Formula & Symmetry & System & Theory & Remark & Mean atomic volume [Å3/atom] & measured \\
\hline
In2Au & R3m & +0.75% strain applied along the [0001] axis & PET-OMAD-S (machine-learned potential) & - & 22.7 & unstrained In2Au (Fm-3m): volume 22.91 Å³/atom (diffraction) \\
wurtzite zinc sulfide & - & wurtzite starting geometry & GGA-PBEsol & - & 19.2 & volume 19.81 Å³/atom (diffraction) \\
ordered ZrS0.5SeTe0.5 & P3m1 & - & PBE+D3(BJ) & - & 24.8 & - \\
iron antimonate & F222 & - & GGA-PBEsol & - & 12.4 & - \\
FeGeO3 & C2/c & +1.5% biaxial strain in the (001) plane & PET-OMat-S (machine-learned potential) & doubtful: it relaxed to a cell whose proportions differ from the given one's by over 8% & 12.1 & unstrained FeGeO3 (C2/c): volume 11.36 Å³/atom (diffraction) \\
cubic SrTiO3 & Pm-3m & -3% uniaxial strain along [001] & rigid-ion Morse (force field) & - & 12.0 & unstrained SrTiO3 (Pm-3m): volume 11.91 Å³/atom (diffraction) \\
ceria (CeO2) & Fm-3m & +2% strain applied along the [110] axis & PET-OMat-S (machine-learned potential) & - & 13.7 & unstrained CeO2 (Fm-3m): volume 13.20 Å³/atom (diffraction) \\
Co5Y & P6/mmm & - & GGA-PBEsol & - & 13.1 & volume 14.02 Å³/atom (diffraction) \\
Ti3V2Si3 & P63/mcm & -3% biaxial strain in the (10-10) plane & r²SCAN & - & 13.7 & - \\
VTi4CN4 & Immm & biaxial ε∥ = -1%, (001) plane & r²SCAN & - & 9.3 & - \\
MoCaS2Cl & I-4m2 & - & DFT-LDA & - & 22.8 & - \\
MgTl3 & P63/mmc & - & GGA-PBE & - & 29.0 & - \\
Y6V4Rh13 & Im-3m & - & GGA-PBE & - & 17.9 & - \\
W2TiMoSe8 & Pmm2 & -1% biaxial strain in the (010) plane & GFN1-xTB (tight binding) & doubtful: the cell isn't fully relaxed & 18.4 & - \\
ordered GeS0.5Te0.5 & Cm & biaxial ε∥ = -1%, (100) plane & GGA-PBE & - & 25.0 & - \\
NbMoO5 & I4mm & at 5 GPa & PET-OMat-S (machine-learned potential) & - & 18.0 & - \\